HoOCl (space group No. 130)
functional: r²SCAN+rVV10
cell volume per atom: 19.5 Å^3/atom
observed: HoOCl (P4/nmm): volume 16.68 Å³/atom (diffraction)

Li2CuO2 (space group No. 71)
functional: r²SCAN+U+rVV10
cell volume per atom: 9.6 Å^3/atom
observed: volume 9.62 Å³/atom (diffraction)